Ga5AlN4P2 (P3m1); GGA-PBE; volume: 14.3 Å^3/atom
MgAlCH (P4/mmm), +1.5% uniaxial strain along [110]; r²SCAN; volume: 9.8 Å^3/atom
wolframite NiWO4, no spin; r²SCAN; volume: 10.3 Å^3/atom [measured: NiWO4 (P2/c): volume = 10.65 Å³/atom (diffraction)]
InAgO (P4/mmm); GGA-PBE; volume: 18.2 Å^3/atom
ZrMoN2 (P-3m1), -4.5% biaxial strain in the (0001) plane; GGA-PBE; volume: 10.4 Å^3/atom
Li4TiCO6 (C2), -2% biaxial strain in the (001) plane; MACE-MPA-0 (machine-learned potential); volume: 10.3 Å^3/atom
B2 NiAl (Pm-3m), -1% biaxial strain in the (110) plane; EAM (force field); volume: 11.2 Å^3/atom [measured: unstrained NiAl (Pm-3m): volume = 11.96 Å³/atom (diffraction)]
β-Si3N4 (P63/m), +2% uniaxial strain along [11-20]; GGA-PBE; volume: 10.7 Å^3/atom [measured: unstrained Si3N4 (P63/m): volume = 10.40 Å³/atom (295 K, diffraction)]
Cs2HfCdBr6 (P-3m1); GGA-PBEsol; volume: 33.2 Å^3/atom
Rb2LuAgI6 (Fm-3m); PET-OMAD-S+D3(BJ) (machine-learned potential); volume: 38.5 Å^3/atom
Si (Ia-3); EDIP (force field); volume: 18.7 Å^3/atom [measured: volume = 18.26 Å³/atom (diffraction)]
Cd2AsCl (R3m), +0.8% biaxial strain in the (0001) plane; PET-OMAD-S (machine-learned potential); volume: 29.2 Å^3/atom
baddeleyite-type TiO2; CHGNet 0.3.0 (machine-learned potential); volume: 10.2 Å^3/atom [measured: volume = 8.68 Å³/atom (diffraction)]
Ag3Ni3Sn2 (P-6m2); r²SCAN; volume: 15.7 Å^3/atom
Ba2SnTiO6 (Fm-3m); GGA-PBE; volume: 13.7 Å^3/atom
zincblende HgS; MACE-MPA-0+D3(BJ) (machine-learned potential); volume: 26.1 Å^3/atom [measured: volume = 25.05 Å³/atom (diffraction)]
RbKDy2S4 (C2/m), -3% biaxial strain in the (001) plane; GGA-PBE; volume: 25.9 Å^3/atom
CdZnSeTe (P3m1), +2.4% uniaxial strain along [11-20]; r²SCAN; volume: 29.0 Å^3/atom
In3Te2S (P-3m1), +1.5% biaxial strain in the (0001) plane; GGA-PBE; volume: 28.7 Å^3/atom
Zn6SeTe5 (P3m1), +2% uniaxial strain along [1-100]; vdW-DF-cx; volume: 27.6 Å^3/atom
In2YAlN4 (Ama2); GGA-PBEsol (remark: doubtful: it relaxed to a cell whose proportions differ from the given one's by over 8%); volume: 14.6 Å^3/atom
La3YO6 (Cm); MACE-MPA-0 (machine-learned potential); volume: 15.9 Å^3/atom
Zr2TiPtSi4 (Pm), +1% biaxial strain in the (001) plane; GGA-PBE; volume: 17.0 Å^3/atom
YGaAl4N6 (Cm); PET-OMat-S (machine-learned potential); volume: 11.9 Å^3/atom